DFT results

delafossite copper gallium oxide, +1.5% axial strain in the [11-20] direction
functional: DFT-r2SCAN
volume: 11.1 Å³/atom
measured: unstrained CuGaO2 (R-3m): volume 11.32 Å³/atom (diffraction)

CS₂ (carbon disulfide) (P4₂/mnm)
functional: HSE06+D3
remark: without LO-TO splitting
highest zone-center phonon: 1552 cm-1
measured: CS2 (Cmce): highest zone-centre phonon 1530 cm⁻¹ (ATR infrared)

Lu₂AsTe (P6₃/mmc), at the lattice parameters of Sc₂AsTe
functional: DFT-PBEsol
density of states within about 0.2 eV of the Fermi level: 0.382 states/eV per atom
shear modulus (Hill average): 62.91 GPa
Young's modulus (Hill average): 160.1 GPa
elastic constant C11: 170.7 GPa
elastic constant C12: 78.79 GPa
elastic constant C13: 94.59 GPa

CaSiP2O8 (C2/c)
functional: MACE-MPA-0+D3(BJ) (machine-learned potential)
bulk modulus: 90 GPa

Ni₃ZnO₇ (R-3), +2% isotropic strain within the (0001) plane
functional: DFT-HSE06
lattice constant a: 7.492 Å
lattice constant c: 14.04 Å
density: 5.162 g/cm³
mean distance to the nearest neighbour: 1.856 Å
shortest distance from Zn to its first shell of neighbours: 1.960 Å
longest distance from Zn to its first shell of neighbours: 2.002 Å

In₃Al₄AsBi₆ (R3m), +1.6% axial strain in the [0001] direction
functional: DFT-r2SCAN
energy relative to the unstrained cell: 1.956 meV/atom
uniaxial stress, positive in tension: 1.182 GPa

WZn₇ (I4/mmm)
functional: DFT-PBEsol
volume: 13.8 Å³/atom

SrRhO₆Br (P312)
functional: DFT-r2SCAN
bulk modulus: 106 GPa

YScTl₂Se₄ (P1)
functional: PET-MAD-S 1.6 (machine-learned potential)
transverse speed of sound in a polycrystal: 2.038 km/s
elastic Debye temperature: 222.2 K

Co₂BiO₆ (P-31m)
functional: PET-OMat-S (machine-learned potential)
elastic constant C44: 80.86 GPa
Poisson's ratio (Hill average): 0.255
longitudinal speed of sound in a polycrystal: 5.542 km/s
transverse speed of sound in a polycrystal: 3.179 km/s
elastic Debye temperature: 474.1 K

In2Al4PSb5 (Cm), -1.2% biaxial strain in the (001) plane
functional: ωB97X
theoretical band gap: 5.33 eV

La₂Rh₄FeBi₃ (P-4m2)
functional: PET-OMat-S (machine-learned potential)
remark: not the ground state
volume: 22.4 Å³/atom

C₆H₈N₁₀O₁₀ (P-1), at a pressure of 6 GPa
functional: r2SCAN+D3(BJ)
volume: 8.2 Å³/atom
measured: C6H8N10O10 (P-1) at ambient pressure: volume 10.11 Å³/atom (173 K, diffraction)

Lu2Br5 (P21/m), +1.5% uniaxial strain along [010]
functional: r2SCAN+SOC
remark: doubtful: the average over energy may be far from the value at the Fermi level itself, and can even change the other way
density of states within about 0.4 eV of the Fermi level: 0.366 states/eV per atom

Re₆CoNi (P-6m2), at the lattice parameters of Cu₆CoNi
functional: DFT-r2SCAN
reflectance at 589 nm: 70.04 %
refractive index at 589 nm: 3.782
extinction coefficient at 589 nm: 5.256
refractive index at 193 nm: 1.732
extinction coefficient at 193 nm: 3.302

FrKMnF₅ (Pmmm), +1.8% shear deformation between [001] and [100]
functional: DFT-PBEsol
remark: doubtful
electron effective mass: 8.58 m_e

FeCoPd4Ni10 (C2/m), -1% uniaxial strain along [010]
functional: DFT-r2SCAN
theoretical band gap: 0.00 eV

Mn₂MoN (P-6m2)
functional: DFT-r2SCAN
density: 8.207 g/cm³
mean distance to the nearest neighbour: 2.158 Å
lattice constant a: 2.695 Å
lattice constant c: 7.073 Å
mean distance from the Mo site to its 12 nearest neighbours: 2.741 Å

body-centered cubic silver, at a pressure of 5 GPa
functional: DFT-PBEsol
volume: 16.1 Å³/atom
measured: Ag (Fm-3m) at ambient pressure: volume 17.05 Å³/atom (293 K, diffraction)

beta-zinc pyrovanadate (C2/m), -4.5% isotropic strain within the (001) plane
functional: DFT-PBEsol
remark: doubtful: it relaxed to a cell whose proportions differ from the given one's by over 8%
electron effective mass: 1.28 m_e

ZrTeBrI (R3m)
functional: PET-OMat-S+D3(BJ) (machine-learned potential)
remark: without LO-TO splitting
highest zone-center phonon: 252 cm-1

scheelite-type lutetium arsenate
functional: DFT-HSE06
theoretical band gap: 5.80 eV

Cs₃SO₄F (I4/mcm)
functional: DFT-PBEsol
volume: 20.7 Å³/atom

wurtzite-stannite Cu₂HgGeS₄, at a pressure of 12 GPa
functional: DFT-r2SCAN
volume: 17.7 Å³/atom
measured: Cu2HgGeS4 (I-42m) at ambient pressure: volume 19.84 Å³/atom (diffraction)